{"compound": "rhombohedral Fe₃IrSi₄", "space_group": "R3", "method": "r2SCAN", "a-axis length [Å]": 6.401, "cell length c [Å]": 7.837, "density [g cm⁻³]": 8.457, "mean nearest-neighbour (NN) spacing [Å]": 2.302}
{"compound": "tetragonal HfAu₂", "space_group": "I4/mmm", "system": "at 3 GPa", "method": "r2SCAN", "a-axis length [Å]": 3.527, "cell length c [Å]": 8.664, "density [g cm⁻³]": 17.64, "mean nearest-neighbour (NN) spacing [Å]": 2.880, "shortest Hf–X distance (X in the first shell) [Å]": 2.884, "longest Hf–neighbour distance in the first coordination sphere [Å]": 2.884, "measured": "HfAu2 (MoSi2 type, I4/mmm) at ambient pressure: a = 3.52 Å"}
{"compound": "GeBi2Te4", "space_group": "R-3m", "system": "-3.6% uniaxial strain along [11-20]", "method": "r2SCAN+rVV10", "a-axis length [Å]": 4.318, "cell length c [Å]": 42.69, "density [g cm⁻³]": 7.404, "mean nearest-neighbour (NN) spacing [Å]": 3.001, "shortest Bi–X distance (X in the first shell) [Å]": 3.027, "longest Bi–neighbour distance in the first coordination sphere [Å]": 3.252, "measured": "unstrained GeBi2Te4 (trigonal, R-3m): a = 4.322 Å, density = 7.512 g/cm³ (X-ray density)"}
{"compound": "gamma-TeO₂", "method": "HSE06", "a-axis length [Å]": 4.479, "cell length b [Å]": 4.931, "cell length c [Å]": 8.901, "density [g cm⁻³]": 5.393, "mean nearest-neighbour (NN) spacing [Å]": 1.862, "shortest O–X distance (X in the first shell) [Å]": 1.849, "measured": "a = 4.343 Å (single crystal, 296 K, single-crystal X-ray diffraction, on the paper's own axes); TeO2 (tetragonal, P41212): density = 5.99 g/cm³ (298 K, X-ray density)"}
{"compound": "trigonal MgPbSnTe₃", "space_group": "P3m1", "system": "-3% uniaxial deformation along [0001]", "method": "HSE06", "a-axis length [Å]": 4.482, "cell length c [Å]": 10.57, "density [g cm⁻³]": 6.619, "mean nearest-neighbour (NN) spacing [Å]": 3.088, "shortest Pb–X distance (X in the first shell) [Å]": 3.203, "longest Pb–neighbour distance in the first coordination sphere [Å]": 3.250}
{"compound": "monoclinic Ga₃Al₂N₄Sb", "space_group": "Cm", "method": "PBEsol", "a-axis length [Å]": 11.12, "cell length b [Å]": 3.227, "cell length c [Å]": 8.463, "density [g cm⁻³]": 5.522, "mean nearest-neighbour (NN) spacing [Å]": 2.010, "β (conventional cell) [°]": 119.2}
{"compound": "cubic Fe₆Al₂O", "space_group": "Fm3̄m", "system": "ferromagnetic alignment", "method": "PBEsol", "a-axis length [Å]": 7.263, "density [g cm⁻³]": 7.023, "mean nearest-neighbour (NN) spacing [Å]": 2.042}
{"compound": "trigonal Zr₃S₃Se₂Te", "space_group": "P3m1", "system": "(0001) biaxial strain, ε = -1.6%", "method": "r2SCAN+D3(BJ)", "a-axis length [Å]": 3.690, "cell length c [Å]": 18.54, "density [g cm⁻³]": 4.979, "mean nearest-neighbour (NN) spacing [Å]": 2.630, "shortest Se–X distance (X in the first shell) [Å]": 2.644, "longest Se–neighbour distance in the first coordination sphere [Å]": 2.687}
{"compound": "orthorhombic Co₃NiIn₁₂", "space_group": "Amm2", "system": "at 6 GPa", "method": "r2SCAN", "a-axis length [Å]": 6.891, "cell length b [Å]": 9.483, "cell length c [Å]": 9.472, "density [g cm⁻³]": 8.656, "mean nearest-neighbour (NN) spacing [Å]": 2.556, "shortest Co–X distance (X in the first shell) [Å]": 2.551}
{"compound": "triclinic AlIn₂Se₃", "space_group": "P1", "method": "HSE06+D3", "a-axis length [Å]": 6.793, "cell length b [Å]": 6.794, "cell length c [Å]": 8.823, "density [g cm⁻³]": 4.809, "mean nearest-neighbour (NN) spacing [Å]": 2.492, "shortest Al–X distance (X in the first shell) [Å]": 2.410}
{"compound": "rhombohedral HfSTe", "space_group": "R3̄m", "method": "r2SCAN+rVV10", "a-axis length [Å]": 3.795, "cell length c [Å]": 38.58, "density [g cm⁻³]": 7.002, "mean nearest-neighbour (NN) spacing [Å]": 2.654, "shortest Hf–X distance (X in the first shell) [Å]": 2.539, "longest Hf–neighbour distance in the first coordination sphere [Å]": 2.539}
{"compound": "cubic ordered Al₀.₇₅In₀.₂₅N", "space_group": "Pm3̄m", "method": "r2SCAN", "a-axis length [Å]": 4.249, "density [g cm⁻³]": 5.451, "mean nearest-neighbour (NN) spacing [Å]": 2.124}